Simulation summary

Compound, Symmetry, Case, Functional, Remark, Result, observed
tetragonal KNa2AsO4, I-42m, -, DFT (LDA), -, calculated smallest valence-to-conduction band gap at the same k-point 3.699 eV, -
tetragonal IrNi6Cu, P4/mmm, -, PBEsol+DMFT, -, largest persistent d-electron local moment in the paramagnet 0.312 μ_B; maximum instantaneous local moment of a d shell 1.054 μ_B; effective mass enhancement 1.732, -
orthorhombic MgTiPd4, Cmmm, -, DFT-HSE06, -, cell volume per atom 15.3 Å³ per atom, -
PX-phase PTO, -, P = 5 GPa, PET-MAD-S 1.6 (machine-learned potential), -, cell volume per atom 13.7 Å³ per atom, "PbTiO3 (I4/m) at ambient pressure: volume 14.65 Å³/atom (293 K, diffraction)"
hexagonal ZrNi2Hg3, P6/mmm, -, DFT-r2SCAN, -, ρ 12.09 g/cm3; ⟨d_NN⟩ 2.730 Å; cell length a 5.535 Å; lattice parameter c 4.195 Å; mean bond length between the Hg site and its 8 nearest neighbours 2.702 Å, -
cubic IrSn2, Fm-3m, "(110) biaxial strain, ε = -0.75%", DFT-r2SCAN, -, cell volume per atom 21.5 Å³ per atom, unstrained IrSn2 (Fm-3m): volume 21.22 Å³/atom (diffraction)
tetragonal Sn3CGe2, P-4m2, -0.75% uniaxial strain parallel to [001], DFT-r2SCAN, -, electronic density of states near the Fermi level (within about 0.4 eV) 0.121 states/eV per atom; E_strain 0.326 meV per atom; stress along the uniaxial loading direction (positive for tension) -0.594 GPa, -
tetragonal SrBaHf2O6, P4/mmm, -, PBE0@PBE, -, calculated electronic band gap 6.15 eV, -
monoclinic In2GaAlO6, Cm, "(010) biaxial strain, ε = +0.5%", DFT-r2SCAN, -, largest O–ligand distance in the first coordination shell 2.182 Å; perpendicular strain ε_⊥ along the (010) normal -0.296 %, -
C2H4S2, Pna21, -, DFT (LDA), -, electron band mass 2.32 mₑ, -
hexagonal BaCdNH, P63mc, -, PET-MAD-S 1.6 (machine-learned potential), -, wavenumber of the lowest-lying optical phonon at the Brillouin zone centre (negative if imaginary) 42.15 cm-1, -
rhombohedral GeBi2Te4, R-3m, -3.6% uniaxial strain parallel to [11-20], DFT (LDA), doubtful: the gap is so narrow that the bands may be inverted, hole effective mass (harmonic mean over directions) 0.055 mₑ, -
tetragonal Fe3Ni2, P4/mmm, +0.8% uniaxial strain parallel to [100], EAM (force field), -, cell volume per atom 10.6 Å³ per atom, -
rhombohedral KSbTe2, R3m, -, DFT-PBEsol, -, ρ 4.950 g/cm3; ⟨d_NN⟩ 3.179 Å; cell length a 4.414 Å; lattice parameter c 24.82 Å; mean bond length between the K site and its 6 nearest neighbours 3.516 Å, -
tetragonal barium zirconium selenide (BaZrSe3), I4/mcm, -, DFT-HSE06, -, bulk modulus K 64 GPa, -
tetragonal Ba4PBiS, I4mm, -, DFT-PBEsol, -, ΔH_f -1.12 eV/atom, -
monoclinic NbSn2PtSe8, P2/m, at the lattice parameters of NbSn2PtS8, vdW-DF2, -, electronic density of states near the Fermi level (within about 0.4 eV) 0.353 states/eV per atom, -
cubic LaN2, Fm-3m, -, LDA (VWN), -, electronic density of states near the Fermi level (within about 0.2 eV) 1.423 states/eV per atom; average electron speed at the Fermi level 2.965 10⁵ m/s, -
orthorhombic Sc4SbS2, Cmcm, "(001) biaxial strain, ε = -3%", DFT-HSE06, -, electronic density of states near the Fermi level (within about 0.4 eV) 0.390 states/eV per atom; E_strain 17.57 meV per atom; average in-plane stress (σ_xx + σ_yy)/2 (tensile > 0) -4.727 GPa, -
FeCo3Ni3, P63/m, -2.4% biaxial strain in the (0001) plane, rVV10, -, net magnetization 1.31 μB/atom, -
trigonal KZnCoH6, P312, -, SCAN0, -, calculated smallest valence-to-conduction band gap at the same k-point 5.336 eV, -
zinc-blende boron arsenide, -, -, WC, -, calculated electronic band gap 1.12 eV, "band gap 1.82 eV (cubic (zinc blende), single crystal, 300 K, UV-visible absorption)"
monoclinic C12H9NOS2, P21/c, -, HSE06+D3, -, cell volume per atom 11.1 Å³ per atom, "volume 11.04 Å³/atom (100 K, diffraction)"
cubic Pb3GeO, Pm-3m, -, DFT-r2SCAN, -, ΔH_f -0.19 eV/atom, -
triclinic Cs2NaLi2Br5, P1, ordered Cm structure, PET-OMat-S (machine-learned potential), -, ΔE relative to the C2/m configuration 41.26 meV per atom, -
cubic IrMn7, Fm-3m, -1% uniaxial strain parallel to [001], DFT-PBEsol, -, electronic density of states near the Fermi level (within about 0.2 eV) 1.512 states/eV per atom; maximum atom-resolved spin moment 0.000 μ_B; E_strain 0.927 meV per atom; stress along the uniaxial loading direction (positive for tension) -2.783 GPa, -
monoclinic Ba2Mg2Sb3, C2/m, -, HSE12s, -, calculated electronic band gap 0.66 eV, -
MgAg2F8, I422, -, GW (G₀W₀@PBEsol), -, threshold energy for strong absorption (10 per micrometer) 4.410 eV; power reflection coefficient at 589 nm 7.701 %; real part of the complex refractive index at 589 nm 1.768; extinction coefficient at 589 nm 0.000; real part of the complex refractive index at 193 nm 2.145; extinction coefficient at 193 nm 0.644, -
Pb2TaNbO7, Amm2, -, DFT-r2SCAN, -, electron band mass 1.07 mₑ, -
Mg2CuInSe4, P1, P1 order with 54% unlike pairs, DFT-HSE06, -, calculated electronic band gap 0.90 eV, -
tetragonal Na2MgGeS4, I-42m, -, DFT-HSE06, -, electron band mass 0.56 mₑ, -
rhombohedral CdHgZn3Te5, R3m, -, DFT (LDA), -, ΔH_f -0.21 eV/atom, -